Calculated properties

GGA-PBEsol run on MnSeO4 (manganese selenate) [Cmcm] (remark: not the ground state) finished: total magnetic moment per atom = 0.83 μB per atom
WC run on Co7Ni [Pmm2], +1.5% biaxial strain in the (001) plane, other dimensions held finished: total magnetic moment per atom = 1.51 μB per atom
RPBE run on VSnSe3S, sheet, -0.8% biaxial strain in its plane finished: total magnetic moment per atom = 0.16 μB per atom
PBE+U run on Ni2TlF6 [P4_2/mnm] finished: total magnetic moment per atom = 0.00 μB per atom
GGA-PBE run on TiYSc2O6 [R32], 10 GPa finished: total magnetic moment per atom = 0.10 μB per atom
r²SCAN run on Fe5B2Sn [I4/mcm] finished: total magnetic moment per atom = 1.44 μB per atom
r²SCAN run on CrBr2 (chromium(II) bromide) [P4_2/mnm] finished: total magnetic moment per atom = 1.33 μB per atom
rVV10 run on FeCoPtNi [Pmmm], (001) plane strained biaxially by +1.5% finished: total magnetic moment per atom = 1.40 μB per atom; vs observed: unstrained FeCoPtNi (alloy, Fm-3m): saturation moment per atom = 1.452 μB (50 K, isothermal magnetization)
GGA-PBEsol run on TbAl4 [Imma], (001) plane strained biaxially by -3% finished: total magnetic moment per atom = 1.16 μB per atom
LDA run on PbBiFeTiO6 [Imm2], (100) plane strained biaxially by -0.5% finished: total magnetic moment per atom = 0.50 μB per atom
AM05 run on FeCoPd2 [I-4m2] finished: total magnetic moment per atom = 1.36 μB per atom
r²SCAN run on Li2FeCrF7 [Imm2] finished: total magnetic moment per atom = 0.09 μB per atom
r²SCAN run on BaFeO3 [Pm-3m], +2.25% shear, axes [001] and [110] finished: total magnetic moment per atom = 0.80 μB per atom; vs observed: unstrained BaFeO3 (cubic perovskite, Pm-3m): saturation moment per atom = 0.7 μB (powder, in a saturating field, magnetisation)
r²SCAN run on ReTe2 (rhenium ditelluride) [P-3m1] finished: total magnetic moment per atom = 0.48 μB per atom
LDA run on Fe2NiSi [F-43m], 10 GPa finished: total magnetic moment per atom = 0.98 μB per atom; vs observed: Fe2NiSi (inverse Heusler, Hg2CuTi type, F-43m) at ambient pressure: saturation moment per atom = 1.025 μB (SQUID magnetometry)
GGA-PBEsol run on LaVTaO6 [P312] finished: total magnetic moment per atom = 0.11 μB per atom